Calculated properties

At the HSEsol+SOC level, CaAu4In2Sn in No. 166 (remark: doubtful: it relaxed to a cell whose proportions differ from the given one's by over 8%) shows a V/N of 21 Å^3/atom.
According to DFT (PBEsol), CaYZn2Ga2 in No. 164 (under biaxial strain of +2% in the (0001) plane) has a V/N of 21 Å^3/atom.
According to MACE-MPA-0 (machine-learned potential), Ba2TaO4 in No. 139 has a V/N of 17 Å^3/atom.
According to DFT (r2SCAN), Zr4GaB in P4/mcc (at 2.5 GPa) has a V/N of 18 Å^3/atom.
At the DFT (PBEsol) level, PbIn2SnO6 in No. 148 (at p = 1.5 GPa) shows a V/N of 16 Å^3/atom.
According to DFT (r2SCAN), Sc4Pt2PdCu in R-3m has a V/N of 18 Å^3/atom.
At the rev-vdW-DF2 level, CrSCl in No. 59 (under biaxial strain of -0.5% in the (001) plane) shows a V/N of 20 Å^3/atom.
According to hybrid DFT (HSE06), Zr2Nb2Cr6CoNi in P2/m has a V/N of 14 Å^3/atom.
According to TPSS, CsPO2 in No. 152 has a V/N of 25 Å^3/atom.
In experiments on AuCuZn2 (Fm-3m), the volume is 14.26 Å³/atom (diffraction). According to hybrid DFT (HSE06), AuCuZn2 in No. 59 has a V/N of 15 Å^3/atom.
At the DFT (PBEsol) level, Na3LaAs2 in No. 164 shows a V/N of 24 Å^3/atom.
At the CHGNet 0.3.0 (machine-learned potential) level, Nb2TiMo in P4/mmm (+1% uniaxial strain along [001]) shows a V/N of 17 Å^3/atom.
At the BEEF-vdW level, CSe2 in Cmce shows a V/N of 37 Å^3/atom.
According to DFT (r2SCAN), Y3CuAg2Sn3 in No. 189 has a V/N of 23 Å^3/atom.
At the hybrid DFT (HSE06) level, NiIrPt4Al8 in P2/m shows a V/N of 15 Å^3/atom.
At the DFT (PBEsol) level, La4AsS7 in No. 115 shows a V/N of 22 Å^3/atom.